DFT results

Q: What does HSE06 give for ScSr₂ (space group R3̄m)?
A: The lowest optical phonon at the zone centre (negative if imaginary) is 45.58 cm⁻¹.

Task: estimate the HSE06 result for AuNiSbSn (space group P3m1).
Answer: formation energy -0.21 eV/atom

Q: What does r²SCAN+SOC give for Au₂Mo₃ (space group I4/mmm)?
A: The volume is 16.3 Å³/atom.

Task: estimate the M05-2X result for CsRbK2ZnAs2 (space group R3m).
Answer: computed band gap 3.01 eV

Task: estimate the r2SCAN result for CMoNTi (space group P3̄m1).
Answer: formation energy -0.81 eV/atom

Task: estimate the r2SCAN result for cotunnite-type CdF₂.
Answer: volume 12.0 Å³/atom
In experiments on CdF2 (Fm-3m), the volume is 13.03 Å³/atom (diffraction).

Q: What does PBEsol+DMFT give for NiW (space group Cmcm)?
A: The largest lasting moment of a d shell in the paramagnet is 0.067 μB, the largest instantaneous moment of a d shell is 1.054 μB and the mass enhancement of the quasiparticles is 1.184.

Q: What does HSE06 give for tetragonal S₂Si (space group I4̄2d) (under biaxial strain of +0.8% in the (001) plane)?
A: The computed band gap is 4.26 eV.